rosiaite (PbSb2O6) / MACE-MPA-0 (machine-learned potential) / volume: 15.3 Å³ per atom; vs observed: volume 14.49 Å³/atom (diffraction)
Ag2InSbSe4 (Cmme) / r2SCAN / volume: 23.2 Å³ per atom
cubic TiIr2Al (Fm-3m) / PET-OMat-S (machine-learned potential) / volume: 14.5 Å³ per atom
rhombohedral Sr4Pd2Au (R-3m) / PET-OMAD-S (machine-learned potential) / volume: 29.0 Å³ per atom
BaCaSnBiO6 (F-43m), at 12 GPa / OFR2 / volume: 13.8 Å³ per atom
triclinic GaBrF (P-1) / PET-OMat-S+D3(BJ) (machine-learned potential) / volume: 21.9 Å³ per atom
4H-SiC / MS2 / volume: 10.4 Å³ per atom; vs observed: SiC (51-layer polytype, R3m): volume 10.34 Å³/atom (diffraction)
orthorhombic WRuIr2O8 (Cmm2) / PBEsol / volume: 10.8 Å³ per atom